DFT results

| Formula | Space group | Case | Method | Result | experiment |
|---|---|---|---|---|---|
| Y3H4Cl2 | P-3m1 | - | r2SCAN+rVV10 | spectral width of the hyperbolic region 0.39 eV; chroma √(a*² + b*²) 8; L* 67; CIE a* 2; CIELAB b* 8; lowest plasma energy Ep over electric-field directions 0.34 eV | - |
| Li₅TaS₄Br₂ | Amm2 | - | HSE | calculated Eg (direct) 3.44 eV | - |
| Ti₃Co₃B₂P | P6̄2m | - | r²SCAN | r2SCAN electron-phonon resistivity at room temperature in the lowest-resistivity direction 9.57 micro-ohm cm; r2SCAN electrical resistivity anisotropy ratio (max/min) 18.06; phonon-limited resistivity at 77 K from the Ziman formula (r2SCAN) 2.53 micro-ohm cm; phonon-limited (1/ρ)(dρ/dT) at room temperature 0.41 % per K; Drude mean free time of electrons at room temperature from the r2SCAN functional 22.5 fs; unscreened plasma frequency ωp from the r²SCAN functional 2.90 eV | - |
| (NF3)(BrF5) | Cm | - | the Bethe-Salpeter equation for an X-ray absorption spectrum (on r2SCAN's bands) | σ_abs at the first N K-edge XAS peak (BSE) 24.861 Mb | - |
| GaGeP | Pmn2₁ | gap: HSE06, wavelength: 589, thickness: 500 | r²SCAN | calculated Kane parameter Ep for the transition across the lowest direct bandgap 0.00 eV | - |
| Rb₂PbCl₆ (rubidium hexachloroplumbate) | Fm3̄m | - | HSE | calculated energy band gap 2.29 eV | - |
| NaLi₂AsS₄ | Pna2₁ | - | r²SCAN | ρ 2.16 g/cm³; formation energy with respect to competing phases 30 meV atom⁻¹; E_coh per atom 3.29 eV/atom | - |
| CaMgGe₂N₄ | I4̄ | - | r²SCAN | formation enthalpy -0.70 eV/atom | - |
| Y₂RuSn | Fm3̄m | - | r²SCAN | ρ 7.10 g/cm³; E_coh per atom 4.92 eV/atom; total density of states (TDOS) at EF 0.361 per eV per atom | - |
| Li₂TeS₃ | P2₁/c | - | HSE | formation enthalpy -0.75 eV/atom | - |
| PdAu₂O₄ | P4/m | temperature: 300 | Boltzmann equation in PET-OMAD, on a structure that the potential relaxed and DFT didn't | MLIP-BTE fraction of phonon thermal conductivity arising from intermode tunneling at room temperature 0.0 %; relative contribution of four-phonon processes to the scattering of heat-carrying modes at room temperature, from the Boltzmann transport equation with a machine-learned potential 6 %; phonon MFP at 50% of cumulative κL at room temperature from the Boltzmann transport equation with an MLIP 137.9 nm | - |
| ternary skutterudite Rh2Ge3Se3 | R-3 | - | r2SCAN+rVV10 | ρ 7.00 g/cm³; formation energy with respect to competing phases -49 meV atom⁻¹; E_coh per atom 4.55 eV/atom | RhGe1.5Se1.5 (alloy, skutterudite-type, ordered anions, R-3): density 7.03 g/cm³ (298 K, X-ray density) |
| CaCuICl₂ | P3̄m1 | - | r2SCAN+rVV10 | cell volume per atom 27.1 Å³ per atom | - |
| rhombohedral lanthanum cobalt manganite | - | - | r2SCAN+U | maximum on-site magnetic moment 2.76 μ_B; μ_0M_s 0.59 T; energetic preference for ferromagnetism over the lowest-lying alternative ordering 15 meV per magnetic atom | La2CoMnO6 (P21/c): saturation moment per atom 0.568 μB (powder, 5 K, vibrating-sample magnetometry at 5 T) |
| CaLaMg₂ | Fm3̄m | - | r²SCAN | cell volume per atom 31.4 Å³ per atom | - |
| Li₂BaSrF₆ | Fm3̄m | - | DD-r2SCANH with spin-orbit coupling | DD-r2SCANH minimum direct gap minus fundamental gap 0.00 eV | - |
| pyrochlore thallium niobate | - | - | r2SCAN, averaged at 300 K | mean hole effective mass mh* 1.07 m₀ | - |
| NaSrBiI₂ | P4/nmm | - | r²SCAN | lowest plasma energy Ep over electric-field directions 0.01 eV; fraction of incident solar radiation absorbed by a flat surface 50 %; plasmonic FOM (−Re ε/Im ε) at 1064 nm 6.22; reflectance (1064 nm) 69 %; difference in reflectivity between polarization directions at a wavelength of 1064 nm 75 points | - |
| LiGaGeS₄ | I4̄ | - | DD-r2SCANH with spin-orbit coupling | DD-r2SCANH minimum direct gap minus fundamental gap 0.20 eV | - |
| Nb₆MoPd | R3̄m | - | r2SCAN+rVV10 | magnetic moment 0.00 μ_B/atom | - |
| KF (potassium fluoride) | Cmcm | - | r²SCAN | formation enthalpy -2.88 eV/atom | KF (Fm-3m): formation enthalpy -567 kJ/mol (298.15 K, National Bureau of Standards evaluated thermochemical data) |
| TlSbSe2 | R-3m | - | r2SCAN+rVV10 | cell volume per atom 28.2 Å³ per atom | TlSbSe2 (Cmmm): volume 28.21 Å³/atom (diffraction) |
| LiGe | I4₁/a | - | GGA-PBEsol | magnetic moment 0.00 μ_B/atom | - |
| KCaCl₃ (potassium calcium chloride) | R3m | - | HSE | magnetic moment 0.00 μ_B/atom | - |